compound; symmetry; case; functional; remark; result; experimental value
Ni₅Pd₃; #139; -; MEAM (force field); -; bulk modulus 187 GPa; -
O₃Sc₂; #167; P = 2 GPa; PBEsol; -; change in volume -1.058 %; -
HfN₆Zr₅; #12; -; PBEsol; -; theoretical band gap 0.00 eV; -
BiSbSeTe₂; #11; (010) biaxial strain, ε = +2.4%; SevenNet-0+D3(BJ) (machine-learned potential); without LO-TO splitting; highest zone-center phonon 166 cm-1; -
Ag7CuNi4Sn4; Pm; -; PBE; -; "shortest distance from Ag to its first shell of neighbours 2.688 Å; longest distance from Ag to its first shell of neighbours 3.169 Å"; -
ordered W₀.₅Mo₀.₅Co₃; #187; -; SevenNet-0 (machine-learned potential); -; lowest optical phonon at the zone centre (negative if imaginary) 87.44 cm⁻¹; -
Al₂Mo; #225; at the lattice parameters of Al₂Cu; PET-OMat-S (machine-learned potential); -; lowest optical phonon at the zone centre (negative if imaginary) 319.7 cm⁻¹; -
AlInN₅Sc₃; #8; -; r2SCAN; -; electron effective mass 0.46 m_e; -
Al₃As₂P; #156; (0001) biaxial strain, ε = +0.5%; PBEsol; -; "lattice constant a 3.986 Å; lattice constant c 9.692 Å; density 3.259 g/cm³; mean distance to the nearest neighbour 2.418 Å; shortest distance from P to its first shell of neighbours 2.373 Å; longest distance from P to its first shell of neighbours 2.415 Å"; -
BInN₂; #115; -; PBE; -; "density 6.256 g/cm³; mean distance to the nearest neighbour 1.793 Å; lattice constant a 2.946 Å; lattice constant c 4.700 Å; mean distance from the B site to its 4 nearest neighbours 1.679 Å"; -
beta-Si3N4; P63/m; started as P63/m; PBE+D3; doubtful: it includes the strain energy of another functional's geometry; formation energy -1.26 eV/atom; formation enthalpy = -828 kJ/mol (powder, 298.15 K, fluorine combustion calorimetry)
Lu2NiSi3; Pnnm; -; PBE; -; "lattice constant a 10.27 Å; lattice constant b 10.29 Å; lattice constant c 3.932 Å"; -
Pb2SnTiO6; R3m; -1% biaxial strain in the (0001) plane; PBE; -; "lattice constant a 5.685 Å; lattice constant c 14.29 Å; density 8.431 g/cm³; mean distance to the nearest neighbour 2.086 Å; shortest distance from O to its first shell of neighbours 1.916 Å; longest distance from O to its first shell of neighbours 2.132 Å"; -
Ga3AlAs4; P3m1; -0.75% uniaxial strain along [0001]; GFN1-xTB (tight binding); -; "energy relative to the unstrained cell 0.428 meV/atom; uniaxial stress, positive in tension -0.788 GPa"; -
B2 AuZn; Pm-3m; -; WC; -; "elastic constant C44 54.98 GPa; Poisson's ratio (Hill average) 0.417"; C44 = 66.6 GPa (single crystal, 0 K, resonant ultrasound spectroscopy)
Br₆CuPbRb₂; #123; P = 1.5 GPa; PET-MAD-S 1.6 (machine-learned potential); -; volume 32.6 Å³/atom; -
C₆GeSi₅; #157; -; HSE06@PBE; -; theoretical smallest direct gap 3.280 eV; -
O₈SiTiZr₂; #12; -; PBEsol; -; hole mass (harmonic mean over directions) 1.985 m_e; -
Pb3ZrTi2O9; P4/mmm; -; PBEsol; -; hole mass (harmonic mean over directions) 0.421 m_e; -
Cr₂FeMn; #123; -; PBE; doubtful; "density of states within about 0.2 eV of the Fermi level 1.212 states/eV per atom; mean Fermi velocity 2.193 10⁵ m/s; spin polarisation near the Fermi level 47.72 %; largest spin moment on one atom 1.443 μB"; -
alpha-NaOH; Cmcm; -; HSEsol; -; theoretical band gap 4.41 eV; -
ordered W₀.₅Mo₀.₅O₂; #187; (0001) biaxial strain, ε = -1%; PBE+D3(BJ); -; strain normal to the (0001) plane 0.343 %; -
AgBiISb; #160; -; LDA; doubtful; "shear modulus (Hill average) 13.74 GPa; Young's modulus (Hill average) 37.08 GPa; elastic constant C11 69.78 GPa; elastic constant C12 32.03 GPa; elastic constant C13 31.02 GPa; elastic constant C33 47.44 GPa"; -
alpha-quartz SiO2; P3221; -3% uniaxial strain along [1-100]; PBEsol; -; "lowest optical phonon at the zone centre (negative if imaginary) 122.8 cm⁻¹; mean electronic relative permittivity 2.517; long-wavelength refractive index (mean over directions) 1.587"; "unstrained SiO2 (quartz, P3121): refractive index = 1.55 (visible range); unstrained SiO2 (α-quartz, P3121): electronic permittivity = 2.4"
BaI₂; #164; -; PBE+D3(BJ); -; "lowest optical phonon at the zone centre (negative if imaginary) 69.17 cm⁻¹; mean electronic relative permittivity 3.498; long-wavelength refractive index (mean over directions) 1.870; birefringence (extraordinary less ordinary index) -0.085"; -
ordered Hf₀.₄Zr₀.₆C; #166; -; PET-OMat-S (machine-learned potential); -; lowest optical phonon at the zone centre (negative if imaginary) 94.74 cm⁻¹; -
LaPt₅; #191; -; PBEsol; -; formation energy -0.72 eV/atom; -
AuC₂N₂Na; #148; (0001) biaxial strain, ε = +0.5%; r2SCAN; -; volume 17.3 Å³/atom; -
F₈MnNi₃; #10; -; PBEsol; -; electron effective mass 2.31 m_e; -
Ge₂NbTi; #65; -; r2SCAN; -; "lattice constant a 3.647 Å; lattice constant b 4.744 Å; lattice constant c 7.584 Å; density 7.239 g/cm³; mean distance to the nearest neighbour 2.613 Å; shortest distance from Ge to its first shell of neighbours 2.594 Å"; -
BN; F-43m; -2.4% biaxial strain in the (001) plane, other dimensions held; r2SCAN; -; "energy relative to the unstrained cell 22.84 meV/atom; mean in-plane stress, positive in tension -26.49 GPa"; -
hexagonal-diamond Ge; -; (0001) biaxial strain, ε = +1.5%; GFN1-xTB (tight binding); -; "energy relative to the unstrained cell 4.786 meV/atom; mean in-plane stress, positive in tension 2.044 GPa"; -